Computed values

Within r²SCAN, the (110) surface of zinc blende GaP (5.8 Å thick) is found to have an ionization energy of 5.60 eV. In the lab, it shows an ionisation energy of 6.01 eV ((110) face).

Within LDA, the (100) surface of GeSiO4 in Pmn21 (4.2 Å film) is found to have an ionization energy of 7.52 eV.

Within PBE+D3(BJ), trigonal TiZrS2Se2 in P-3m1, No. 164 is found to have a density of states within about 0.4 eV of the Fermi level of 0.204 states/eV per atom, a shear modulus (Hill average) of 28.86 GPa, a Young's modulus (Hill average) of 69.41 GPa, an elastic constant C11 of 122.3 GPa, an elastic constant C12 of 24.23 GPa and an elastic constant C13 of 10.59 GPa.

Within PBEsol, In substituting for Si (In(Si)) in tetragonal WGeSi in I4mm, No. 107 (with 11.1% indium) is found to have a density of states within about 0.4 eV of the Fermi level of 0.239 states/eV per atom.

A neutral Cr vacancy in CrTiS4 in Cmmm (24-atom cell) was studied in vdW-DF-C09, where its density of states within about 0.4 eV of the Fermi level equals 0.525 states/eV per atom, its spin polarisation near the Fermi level equals 36.69 %, its net spin moment of the cell equals 3.046 μB and its largest spin moment on one atom equals 2.153 μB.

Within PBE+D3(BJ), monoclinic GeSi3C6 in Cm, No. 8 is found to have a density of states within about 0.4 eV of the Fermi level of 0.169 states/eV per atom.

The (11-20) surface of hexagonal AlTi in P-6m2, No. 187 (8.6 Å thick) was studied in PBEsol, where its density of states within about 0.2 eV of the Fermi level equals 0.911 states/eV per atom.

Within r²SCAN, the (110) surface of zinc blende AlAs (8.1 Å thick) is found to have an electron affinity of 4.12 eV. In experiments on AlAs (zincblende, F-43m), the electron affinity is 3.5 eV (298 K).

Within LDA, Ga2AlN3 in I-4m2 is found to have a computed widest gap near the Fermi level of 2.594 eV and a computed gap between filled and empty levels of 2.594 eV. In the lab, Ga2AlN3 (alloy, P63mc) shows a band gap of 4.09 eV (film, photoluminescence peak).

The (100) surface of tetragonal Ni2YB2C in I4/mmm, No. 139 (7.0 Å thick) was studied in PBE, where its density of states within about 0.2 eV of the Fermi level equals 0.487 states/eV per atom.

Fe substituting for Re (Fe(Re)) in hexagonal ReB2 in P63/mmc, No. 194 (1 out of 8) was studied in PBE, where its density of states within about 0.4 eV of the Fermi level equals 0.235 states/eV per atom.

Within PBE, a neutral vacancy on the Y sublattice (V(Y)) in M'-TaYO4 (24 atoms/cell) is found to have a mean outward shift of the defect site's first shell of neighbours of 0.161 Å and a largest shift of a host atom of 0.295 Å.

A (001) film of NiGe (around 12 angstroms thick, outermost germanium swapped out for aluminum) was studied in PBEsol, where its mean distance to the nearest neighbour equals 2.320 Å, its height between the outermost atoms equals 9.918 Å and its distance from a replaced site to the nearest atom of the rest of the film equals 2.309 Å.

The (100) surface of monoclinic InSc2N3 in C2/m, No. 12 (13.6 Å thick) was studied in PBEsol, where its computed smallest direct gap equals 0.920 eV.

The (0001) surface of layered hexagonal AlN (18.8 Å thick) was studied in PBE, where its computed band gap equals 3.12 eV. When bulk AlN (wurtzite, P63mc) is measured, the band gap is 6.0 eV (300 K).

Within PW91, the (100) surface of beta-MnO2 in P42/mnm (11.1 Å film) (remark: not the ground state) is found to have a magnetic moment of 1.00 μB per atom.